Computed values

[PBEsol] RbBiO₃ (space group Pm3̄m), uniaxially strained by -0.8% along [110]: volume = 15.4 Å³/atom
[SevenNet-0 (machine-learned potential)] cubic strontium titanate, uniaxially strained by +1.2% along [111]: volume = 12.3 Å³/atom; vs observed: unstrained SrTiO3 (Pm-3m): volume 11.91 Å³/atom (diffraction)
[MACE-MPA-0 (machine-learned potential)] Ge₃Si₃N₈ (space group Cc), under biaxial strain of +1.5% in the (001) plane: energy relative to the unstrained cell = 5.933 meV/atom, mean in-plane stress, positive in tension = 5.340 GPa
[LDA] FeZn₁₃ (space group C2/m), under biaxial strain of -2% in the (001) plane: net magnetic moment = 0.00 μB/atom
[r2SCAN] SnGe (space group Imm2), +2.4% uniaxial strain along [010]: density of states within about 0.2 eV of the Fermi level = 0.062 states/eV per atom, energy relative to the unstrained cell = 4.120 meV/atom, uniaxial stress, positive in tension = 1.957 GPa
[PBEsol] WSiC₂ (space group P4̄m2): resistivity times mean free path, ρλ (mean over directions) = 7.448 10⁻¹⁶ Ω m², resistivity times mean free path, ρλ (in the basal plane) = 7.032 10⁻¹⁶ Ω m², resistivity times mean free path, ρλ (along c) = 8.446 10⁻¹⁶ Ω m², Poisson's ratio (Hill average) = 0.358, longitudinal speed of sound in a polycrystal = 6.153 km/s, transverse speed of sound in a polycrystal = 2.894 km/s
[MACE-MPA-0 (machine-learned potential)] RuCoAl2 (space group P4/mmm): volume = 12.7 Å³/atom
[PBEsol] RhRuZn₂ (space group Fm3̄m): bulk modulus = 204 GPa